Calculated properties

[r2SCAN, at 300 K with vibrations] Mo in Im-3m: volume = 15.7 Å³/atom; vs observed: volume = 15.57 Å³/atom (diffraction)
[optB86b-vdW] BaFeSi4O10 in P4/ncc: volume = 14.4 Å³/atom; vs observed: volume = 14.19 Å³/atom (diffraction)
[DFT-LDA] Pd2Al in Pnma: volume = 13.8 Å³/atom
[HSEsol] AlV4S8 in F-43m: computed band gap = 1.23 eV
[r2SCAN0] Bi4Ge3O12 in I-43d: computed band gap = 6.16 eV; vs observed: band gap = 4.1 eV (eulytite, 298 K, approximate)
[r2SCANh] CsDyZnTe3 in Cmcm (remark: 4f levels left out): computed least direct gap = 2.27 eV; vs observed: band gap = 2.12 eV (orthorhombic, approximate)
[revPBE] molybdenum(II) iodide in Cmce (remark: it relaxed far from the starting structure): spin moment of Mo = 0.00 μB
[r2SCAN+D4] Heusler Pd2TiSn in Fm-3m: net moment = 0.00 μB/atom
[revPBE] B1 strontium monosulfide: electronic permittivity = 4.50; vs observed: electronic permittivity = 4.36 (rock-salt)
[RPBE] CuSe3Br in Pmna (remark: it relaxed far from the starting structure): isotropic shear modulus = 6.09 GPa, isotropic Young's modulus = 15.7 GPa, isotropic Poisson's ratio = 0.286, elastic constant C11 = 54.3 GPa, elastic constant C12 = 6.6 GPa, elastic constant C13 = 10.7 GPa
[RPBE] germanium: isotropic shear modulus = 44.0 GPa, isotropic Young's modulus = 104 GPa, isotropic Poisson's ratio = 0.181, elastic constant C11 = 98.0 GPa, elastic constant C12 = 32.2 GPa, elastic constant C13 = 32.2 GPa; vs observed: shear modulus = 56.6 GPa (diamond, isotropic polycrystal average), Young's modulus = 128 GPa, Poisson's ratio = 0.28, C11 = 129 GPa (diamond), C12 = 48.3 GPa (single crystal, 300 K)
[HSEsol] BaLa2In2Se7 in Pbam: lattice constant a = 12.033 Å, lattice constant b = 12.850 Å, lattice constant c = 4.174 Å
[vdW-DF2] molybdenum(V) fluoride in C2/m: lattice constant a = 9.667 Å, lattice constant b = 14.482 Å, lattice constant c = 5.147 Å, cell angle β = 96.92 degrees; vs observed: a = 9.472, b = 14.12, c = 5.086 Å (single crystal, 100 K, single-crystal XRD, on the paper's own axes)
[DFT (PBE)] galaxite (manganese(II) aluminate) (remark: in its own antiferromagnetic order): net moment = 0.00 μB/atom
[r2SCAN+rVV10] EuBiW2O9 in Pnma: computed least direct gap = 0.49 eV
[r2SCAN+D3] orthorhombic tritantalum pentanitride (remark: the highest of several in any direction): LO phonon at Γ = 964 cm⁻¹
[r2SCAN+D4] rock-salt yttrium monosulphide in Fm-3m: lattice constant a = 5.509 Å; vs observed: a = 5.466 Å (NaCl type)
[B3LYP] hauerite (manganese disulphide) (remark: in its own antiferromagnetic order): net moment = 0.00 μB/atom
[AM05] Mo2N in I41/amd: bulk modulus = 322 GPa; vs observed: Mo2N (phase not stated): bulk modulus = 301 GPa
[HSE06 hybrid DFT] LaOs2 in P6_3/mmc: energy of formation = 0.00 eV/atom
[OFR2] Ni2TiSn in Fm-3m: energy of formation = -0.44 eV/atom; vs observed: formation enthalpy = -187 kJ/mol (298 K, direct reaction calorimetry)
[optB88-vdW] rock-salt PbSe in Fm-3m: energy of formation = -0.59 eV/atom; vs observed: formation enthalpy = -102.9 kJ/mol (298 K)
[optB86b-vdW] europium oxysulfate in C2/c: energy of formation = -2.53 eV/atom
[PBE+D3] iron monoxide in Fm-3m: spin moment of Fe = 3.29 μB; vs observed: ordered moment = 4.03 μB (for Fe, for the composition Fe₀.₉₉O, at 8 K, by neutron diffraction, on a powder)